HSE06 hybrid DFT predicts that ⅔ H + ⅓ Br on Si(111) at −1% strain has an ionisation potential of 5.45 eV and a χ of 4.41 eV.
r2SCAN meta-GGA predicts that the (332) surface of ZnGa8As9 [I-4m2] has a WF of 5.43 eV.
r2SCAN meta-GGA gives orthorhombic Sn<sub>2</sub>Rb<sub>2</sub>O<sub>3</sub> [Pmma] a ρ of 4.62 g/cm^3, a decomposition energy (negative if stable) of -58 meV per atom and a cohesive energy of the solid of 3.93 eV per atom.
VASP (PBE) and PyCCE predicts that NV (charge state −1, side Ge) in zinc-blende SiC with 2% Si-29 and 2.4% C-13 under an applied strain of (−2, −2, 0)% has an A<sub>iso</sub>(¹³C, C1) of 66.1 MHz, a mean number of nuclear memory spins per centre of 0.391, a T2* (Ramsey) of 2.15 µs and a Hahn-echo coherence time T<sub>2</sub> of 1.40 ms.
r2SCAN meta-GGA gives monoclinic Cs<sub>2</sub>PO<sub>3</sub> [C2/m] a self-trapped hole (STH) binding energy of 1.08 eV and a hole polaron level above the VBM of 2.49 eV.
r²SCAN+rVV10 predicts that monoclinic Pb<sub>2</sub>TlF<sub>7</sub> [C2/m] has a ρ of 8.03 g/cm^3, a decomposition energy (negative if stable) of 23 meV per atom and a cohesive energy of the solid of 3.83 eV per atom.
Measurements on PtGe2 (Pnnm) find a volume of 17.39 Å³/atom (diffraction). DFT (PBE) gives PtGe2 [Pnnm] a mean atomic volume of 18.2 Å^3/atom.
r2SCAN meta-GGA predicts that tetragonal NiLuBC [P4/nmm] has a mean atomic volume of 11.3 Å^3/atom.
RPBE predicts that Rh<sub>3</sub>Cu-coated iridium (111) at 180 °C under a strain of −0.3% has an ε<sub>d</sub> of -1.71 eV and a lowest energy of exchange with the subsurface layer of 0.23 eV.
r2SCAN meta-GGA gives the hexagonal Pt<sub>3</sub>Er<sub>5</sub>(10-10) surface [P6<sub>3</sub>/mcm] a surface formation energy of 1.24 J/m².
r²SCAN+rVV10 gives rhombohedral SrTl<sub>2</sub>XeS<sub>2</sub> [R-3m] a ρ of 5.52 g/cm^3, a decomposition energy (negative if stable) of 28 meV per atom and a cohesive energy of the solid of 3.16 eV per atom.
r²SCAN+rVV10 predicts that monoclinic MgYNaCl<sub>6</sub> [C2] has a ρ of 2.45 g/cm^3 and a cohesive energy of the solid of 4.09 eV per atom.